InSb$_{3}$Te$_{6}$ in Pm, No. 6 by PET-OMAD-S+D3(BJ) (machine-learned potential) → Hill-averaged shear modulus G$_{H}$ 18.86 GPa, E$_{VRH}$ 50.19 GPa
Au$_{5}$Sr in P6/mmm, No. 191 by DFT (PBE) → DOS within ~0.4 eV of E$_{F}$ 0.358 states/eV per atom
C(110) surface in Fd$\bar{3}$m, No. 227, H-terminated 8.8 Å slab by r2SCAN+rVV10 (remark: doubtful: it includes the strain energy of another functional's geometry) → E$_{surf}$ with the bulk solid and H$_{2}$ molecules as reference states -0.574 J/m2
CaClMoS$_{2}$(100) surface in I$\bar{4}$m2, No. 119, slab thickness = 5.7 Å by DFT-LDA → vacuum work function 4.56 eV
MoNaO$_{2}$(11$\bar{2}$0) surface in R$\bar{3}$m, No. 166, slab thickness = 5.6 Å by DFT (PBEsol) → surface energy γ 1.00 J/m2
BO$_{4}$Sb(100) surface in I$\bar{4}$, No. 82, slab thickness = 12.0 Å by HSE06@PBE → theoretical electronic band gap 4.17 eV
Li4PCl in R-3m, (11-20) surface, 10.5 Å film by MACE-MPA-0+D3(BJ) (machine-learned potential) → surface energy γ 0.60 J/m2
HgO$_{4}$S in Pmn2$_{1}$, No. 31, two-dimensional crystal, 1 monolayer by HSE06@PBE → theoretical electronic band gap 4.15 eV; vs observed: bulk HgO4S (Pmn21): band gap 4.13 eV (298 K, UV-Vis-NIR transmittance)
CdMg$_{2}$ in Cmcm, No. 63, Pb atom occupying a Mg lattice site (Pb$_{Mg}$) (next to 6 Cd and 6 Mg), on 1 of 24 sublattice sites by PET-OMAD-S (machine-learned potential) → substitutional energy 0.29 eV
BiGeInTe$_{4}$, Zr atom occupying a Bi lattice site (Zr$_{Bi}$) in a sheet, in-plane ε$_{xx}$ = ε$_{yy}$ = +1%, 1/4 substitution by DFT (PBE) → cell length a 4.377 Å, vertical distance between the top and bottom atoms 10.74 Å, average bond length at the dopant site (6 nearest neighbors) 2.952 Å, ΔA$_{atom}$/A$_{atom}$ 0.000 %
K(111) surface in Im$\bar{3}$m, No. 229, slab thickness = 16.6 Å by MACE-MPA-0 (machine-learned potential) → surface energy γ 0.08 J/m2; vs observed: K (bcc, Im-3m): mean surface energy 0.149 J/m²
2H-S$_{2}$Sn in P$\bar{3}$m1, No. 164, two-dimensional crystal, 1 monolayer by r2SCAN+D3(BJ) → IP 7.07 eV; vs observed: S2Sn (P-3m1): ionisation energy 6.44 eV (single crystal, 300 K, slight surface contamination, possible band bending, XPS)
Pt$_{6}$SSe$_{5}$Te$_{6}$ in P31m, No. 157 by r2SCAN+D3(BJ) (remark: doubtful) → DOS within ~0.4 eV of E$_{F}$ 0.323 states/eV per atom
NbO$_{4}$Ti(010) surface in Cmmm, No. 65, slab thickness = 3.4 Å by DFT (r2SCAN) → vacuum work function 5.28 eV
HfO$_{6}$PbSrTi in I$\bar{4}$, No. 82, vanadium atom occupying a Ti lattice site, on 1 of 4 sublattice sites by DFT (PBEsol) → cell length a 5.608 Å, c 8.061 Å, average bond length at the dopant site (6 nearest neighbors) 1.930 Å, ΔV$_{atom}$/V$_{atom}$ -0.561 %
Hf$_{2}$PtS$_{8}$Zr in P$\bar{1}$, No. 2 by DFT-LDA (remark: doubtful: the gap is so narrow that the bands may be inverted) → hole effective mass m$_{h}$* harmonically averaged over directions 0.510 m₀